Calculated properties

As measured, Sr2NiMoO6 (I4/m) has a band gap of 2.1 eV (nanostructure, optical absorption).
Q: What does r2SCAN+U+rVV10 give for tetragonal Sr2NiMoO6?
A: The computed minimum direct band gap is 2.54 eV and the bandgap calculated with spin–orbit coupling (SOC) is 2.53 eV.

As measured, Lu2O2S (P-3m1) has a band gap of 4.48 eV (powder, diffuse reflectance).
Task: estimate the r2SCAN+D4 result for Lu2O2S (P-3m1, #164).
Answer: computed electronic band gap 3.49 eV

Measurements on Sc4C3 (I-43d) find a bulk modulus of 157 GPa.
Q: What does r2SCAN+rVV10 give for scandium carbide (Sc4C3) (I-43d, #220)?
A: The bulk modulus B_0 is 122 GPa.

Q: What does r²SCAN give for the (10-11) surface of hafnium nitride (Hf4N3) (R3m, #160)?
A: The meta-GGA (r2SCAN) adsorption energy for *F is -3.291 eV.

Task: estimate the HSE06 result for ytterbium iron oxide (Yb3Fe5O12) (Ia-3d, #230).
Answer: computed minimum direct band gap 3.37 eV

Q: What does r2SCANh give for yttrium bismuth niobium oxide (Y12Bi3NbO28) (C2/m, #12)?
A: The computed electronic band gap is 3.13 eV.

Q: What does RPA, on RPBE's structures give for the (001) surface of Mg2Pt2Ga (Immm) (sites: 1)?
A: The E_ads(H) from the RPA is 0.26 eV.

Task: estimate the the study of a defect (r2SCAN+rVV10, against HSE06's band edges) result for interstitial Co in Hg3CdTe4 (P-43m).
Answer: formation energy of the defect with the Fermi level at mid-gap, under growth conditions that favour it 1.12 eV and formation energy of the interstitial with the Fermi level at midgap, referenced to the pure element 1.12 eV

Q: What does r²SCAN give for bismuth cadmium oxide (BiCd3O6) (R-3, #148)?
A: The mean atomic volume is 14.3 A^3/atom.

Task: estimate the r²SCAN result for La4Au (I4/m).
Answer: site magnetic moment (max.) 0.10 μ_B, saturation magnetization 0.00 T, Fermi-level spin polarization magnitude 0.00 % and energetic preference for ferromagnetism over the lowest-lying alternative ordering -10 meV per magnetic atom

Task: estimate the r²SCAN result for the (111) surface of terbium nickel boride (TbNiB4) (I4/mmm, #139) (remark: on (111), with the saddle 0.69 eV below the gas).
Answer: dissociative adsorption barrier of gas-phase H2S (r2SCAN) 0.00 eV

Task: estimate the HSE06 result for Ac(CN2)Cl (P21/m).
Answer: computed minimum direct band gap 5.42 eV and bandgap calculated with spin–orbit coupling (SOC) 5.04 eV